First-principles data

PtO in F-43m by DFT-PBEsol => volume 14.3 Å³/atom [experiment: PtO (P42/mmc): volume = 12.34 Å³/atom (diffraction)]
Mg2C3 in C2/m by DFT (LDA) => volume 10.7 Å³/atom
PbCdZnSe3 in P3m1 by PET-OMat-S (machine-learned potential) => volume 30.7 Å³/atom
Ta3Fe in Pm-3n by PET-OMat-S (machine-learned potential) => volume 16.4 Å³/atom
CrFe5Ni in R3m by MACE-MPA-0 (machine-learned potential) => volume 11.6 Å³/atom
21H-SiC, -2% (0001) biaxial strain by SevenNet-0 (machine-learned potential) => volume 10.2 Å³/atom [experiment: unstrained SiC (R3m): volume = 10.33 Å³/atom (diffraction)]
AlSeCl7 in P1 by rev-vdW-DF2 => volume 26.3 Å³/atom [experiment: volume = 28.02 Å³/atom (diffraction)]
MnAl in Pm-3m, +1.5% axial strain in the [111] direction by DFT-PBEsol => volume 12.5 Å³/atom
Ta8SeS3 in I4mm, at 6 gigapascals by rev-vdW-DF2 => volume 16.6 Å³/atom
Ba2InBiO6 in P4/mmm, P4/mmm ordered phase, 67% dissimilar pairs by MS0 => volume 15.5 Å³/atom
TiHf2NbO8 in Cm, +2.4% uniaxial strain along [001] by DFT-PBEsol => volume 13.1 Å³/atom
Ti6O in P-31c, +2% (0001) biaxial strain by DFT-PBEsol => volume 15.2 Å³/atom [experiment: unstrained Ti6O (P-31c): volume = 15.49 Å³/atom (diffraction)]
HgGaBr4 in P-1, +1.5% (001) biaxial strain by PET-OMAD-S+D3(BJ) (machine-learned potential) => volume 29.1 Å³/atom
PN2Br5 in P1 by r2SCAN+D4 => volume 31.7 Å³/atom
CsBaBi in P4/nmm, at 3 GPa by DFT-PBEsol => volume 43.9 Å³/atom
C8H6Se2 in P21/c by rVV10 => volume 12.0 Å³/atom